SevenNet-0 (machine-learned potential) predicts that BaScGeF (space group No. 129) has a ΔH_f of -1.84 eV/atom.
HISS gives AlB2-type manganese diboride ([0001], [11-20] shear strain component = +3.38%) (remark: doubtful: the result may have an error that comes from the set-up or the analysis) a largest on-site spin moment of 3.863 Bohr magnetons. In experiments on unstrained MnB2 (P6/mmm), the ordered moment is 2.6 μB (for Mn, 77 K).
GGA-PBEsol gives YbWF6 (space group No. 225) a G_H of 25.92 GPa, a Young's modulus E in the Hill approximation of 69.46 GPa, a C11 of 197.8 GPa, a C12 of 9.38 GPa, a C44 of 6.45 GPa and a Poisson's ratio from the Hill-averaged bulk and shear moduli of 0.340.
rMS-RPBEl gives Ag2CdSiSe4 (space group I-42m) a conduction-band effective mass of 0.10 mₑ.
DD-r²SCANH gives RbRhSe2 (space group No. 160) (using the RbRhS2 cell parameters) a calculated band gap E_g of 1.72 eV.
MACE-MPA-0 (machine-learned potential) gives BiSeO (space group No. 139) (2 GPa) an average volume per atom of 20.7 Å³ per atom.
GGA-PBEsol predicts that ScNb2Al (space group No. 123) has an average volume per atom of 17.9 Å³ per atom.
GGA-PBEsol gives Cs2Li4PSb (space group Pmm2) an average volume per atom of 27.5 Å³ per atom.
vdW-DF-C09 gives NaCs4NBr2 (space group R-3m) (remark: doubtful: it includes the strain energy of another functional's geometry) a ΔH_f of -0.90 eV/atom.
r²SCAN gives Ni2Ga2Sn (space group No. 164) an average volume per atom of 15.2 Å³ per atom.
DFT-LDA predicts that NaBC (space group No. 194) ((0001) in-plane biaxial strain of +3%, no out-of-plane cell relaxation) has a static dielectric constant ε_0 of 12.4.
SCAN+rVV10 gives Ga2STe2 (space group No. 44) an average volume per atom of 28.3 Å³ per atom.
r²SCAN+D3(BJ) predicts that ordered InSe0.75S0.25 (space group No. 160) (+0.5% strain applied along the [11-20] axis) (remark: without LO-TO splitting) has a highest phonon wavenumber at q = 0 (without LO–TO splitting) of 266 cm-1.
GGA-PBEsol gives ordered Ge0.75Si0.25 (space group No. 160) ((0001) in-plane biaxial strain of +1%) a ΔE vs. the undeformed cell of 2.415 meV atom⁻¹ and a ⟨σ_∥⟩ (tension positive) of 1.725 GPa.
GGA-PBEsol gives CaMgPt2Al (space group No. 119) an incompressibility of 97 GPa.
GGA-PBEsol predicts that In3SbTe2 (indium antimony telluride) (space group No. 139) has a ΔH_f of -0.21 eV/atom.
revTPSS gives In3Ga2As5 (space group R3m) (+3% biaxial strain in the (0001) plane, other dimensions held) (remark: doubtful: the gap is so narrow that the bands may be crossed or inverted) a calculated minimum vertical band gap of 0.072 eV.
r²SCAN predicts that Al2SSeTe (space group No. 8) (remark: without LO-TO splitting) has a highest phonon wavenumber at q = 0 (without LO–TO splitting) of 418 cm-1.
HSE gives CdZn2S3 (space group No. 9) a ΔH_f of -0.90 eV/atom.
r²SCAN gives Ba2SeF2 (space group I4/mmm) (remark: without LO-TO splitting) a highest phonon wavenumber at q = 0 (without LO–TO splitting) of 270 cm-1.
r²SCAN predicts that Ti2TaMo3 (space group No. 99) has an average volume per atom of 16.2 Å³ per atom.
SevenNet-0 (machine-learned potential) predicts that Rh2NiAl3 (space group No. 123) has a ΔH_f of -0.95 eV/atom.
optB88-vdW gives Ti4Ru3Ag (space group No. 47) a DOS within ~0.2 eV of E_F of 0.665 states/eV per atom.
HSE predicts that InGa3As4 (space group Pmm2) (-1% biaxial strain in the (010) plane) (remark: without LO-TO splitting) has a highest phonon wavenumber at q = 0 (without LO–TO splitting) of 271 cm-1.
PBEsol+DMFT gives ZrTiO4 (space group C2) (+3% biaxial strain in the (001) plane) a calculated band gap E_g of 4.12 eV. As measured, unstrained ZrTiO4 (alloy, Pbcn) has a band gap of 3.65 eV (diffuse reflectance at room temperature).
optB86b-vdW gives Y2Ag2Sn (space group P2/m) a DOS within ~0.4 eV of E_F of 0.695 states/eV per atom.
rVV10 predicts that RhClBr2 (space group C2/m) has an average volume per atom of 25.3 Å³ per atom.
HSE gives Ga3AlAsSb3 (space group No. 25) a unit-cell edge length a of 4.265 angstrom, a b of 8.539 angstrom, a lattice parameter c of 6.013 angstrom, a ρ_calc of 5.129 g cm⁻³, a mean NN distance of 2.566 angstrom and a mean separation ⟨d⟩ between antimony and its 4 closest neighbors of 2.647 angstrom.
r²SCAN predicts that ScZn2SbS6 (space group R3) has an average volume per atom of 20.0 Å³ per atom.
r²SCAN+rVV10 gives Mo2SSeTe2 (space group R3m) (-1.2% biaxial strain in the (0001) plane) (remark: without LO-TO splitting) a highest phonon wavenumber at q = 0 (without LO–TO splitting) of 418 cm-1.
OFR2 gives C49 HfSi2 (space group Cmcm) a DOS within ~0.2 eV of E_F of 0.247 states/eV per atom.
GGA-PBEsol predicts that Ta2ZrMoP4 (space group P3m1) has an incompressibility of 196 GPa.